Simulation summary

Task: estimate the PBE result for ErCr$_2$B$_6$ in Immm.
Answer: shear modulus 174.2 GPa and modulus of elasticity 420 GPa

Q: What does r2SCAN give for double perovskite La$_2$FeCrO$_6$ in P2$_1$/c?
A: The shear modulus is 87 GPa and the modulus of elasticity is 224 GPa.

Q: What does r2SCAN give for NbNiGa in Cmcm?
A: The shear modulus is 101 GPa and the modulus of elasticity is 258 GPa.

Q: What does r²SCAN+rVV10 give for PO2 in Cm?
A: The shear modulus is 22 GPa and the modulus of elasticity is 57.6 GPa.

Q: What does r2SCAN give for V$_2$Re$_3$Ru$_2$Al$_3$ in R$\bar{3}$m (non-spin-polarized)?
A: The shear modulus is 109 GPa and the modulus of elasticity is 286 GPa.

Q: What does PBE give for W$_2$O$_5$F in P4/mmm?
A: The shear modulus is 105 GPa and the modulus of elasticity is 267 GPa.

As measured, OsB2 (Pmmn) has a Young's modulus of 410 GPa (polycrystal, nanoindentation).
Task: estimate the r2SCAN result for orthorhombic OsB2 in Pmmn.
Answer: shear modulus 180 GPa and modulus of elasticity 455 GPa

Q: What does r²SCAN+rVV10 give for CsAl$_2$F$_7$ in Cmcm?
A: The shear modulus is 37 GPa and the modulus of elasticity is 89 GPa.

Q: What does r2SCAN give for YHg in Pm$\bar{3}$m (non-spin-polarized)?
A: The shear modulus is 31 GPa and the modulus of elasticity is 81 GPa.

Task: estimate the r²SCAN+rVV10 result for Th$_2$MgH$_6$ in I4/mmm.
Answer: shear modulus 27 GPa and modulus of elasticity 72 GPa

Task: estimate the PBE result for LaScS$_3$ in Pnma.
Answer: shear modulus 34.5 GPa and modulus of elasticity 89 GPa

Task: estimate the r²SCAN+rVV10 result for PbCdTeO$_6$ in P4$_2$nm.
Answer: shear modulus 45 GPa and modulus of elasticity 123 GPa

Q: What does r²SCAN+U give for CoRh$_2$GeO$_6$ in R3?
A: The shear modulus is 92.6 GPa and the modulus of elasticity is 244 GPa.

Task: estimate the r²SCAN+U+rVV10 result for thallium manganese chloride in Pnma.
Answer: shear modulus 14 GPa and modulus of elasticity 39 GPa

Q: What does r2SCAN give for copper antimony disulfide in C2/c (non-spin-polarized)?
A: The shear modulus is 18 GPa and the modulus of elasticity is 45 GPa.

Q: What does r2SCAN give for antiperovskite Ca3PbN?
A: The shear modulus is 39.2 GPa and the modulus of elasticity is 95 GPa.